[r2SCAN+rVV10] Si₂CO₂ (P3, no. 143): E_f = -1.9 eV atom⁻¹
[r2SCAN+rVV10] Sr2MgP2 (Cmc21): mean atomic volume = 27 Å^3/atom
[r²SCAN] Sr₆(O₂)₇ (C2/m, no. 12): E_f = -1.9 eV atom⁻¹
[r²SCAN] Ti2W13Fe (R-3m): crystal density = 16.89 g cm⁻³, formation energy with respect to competing phases = 75 meV per atom, cohesive energy per atom = 7.35 eV atom⁻¹, density of states at the Fermi level = 0.59 per eV per atom
[derived from G0W0@HSE06] NaCd₂InS₄ (R32, no. 155), start: HSE06: band gap increase from HSE06 to G0W0 = 0.93 eV
[r2SCAN+rVV10] Ni₃Ga₂Sb₄ (P4/mmm, no. 123): E_f = -0.1 eV atom⁻¹
[r²SCAN] (001)-oriented Mn₂GaBi surface (P4/nmm, no. 129): surface energy γ = 0.1 J m-2
[r2SCAN+rVV10] Mg₄InPSe₄ (Cmc2₁, no. 36): magnetic moment = 0.0 μ_B/atom
[r2SCAN+rVV10] NO2 (Pnma), (001) surface: E_vac − E_VBM = 6.7 eV
[r2SCAN+U] Ba₄Ni₅Si₄O₂₀ (C2/m, no. 12): crystal density = 4.75 g cm⁻³
[r2SCAN+U] MnCr2O4 (Fd-3m): magnetic moment = 0.1 μ_B/atom [measured: net moment = 0.157 μB/atom (roughly, in a non-collinear spiral order, at 5 K, from magnetisation curves, on a powder)]
[r2SCAN+rVV10] Cu₂As (Fm3̄m, no. 225): E_f = 0.0 eV atom⁻¹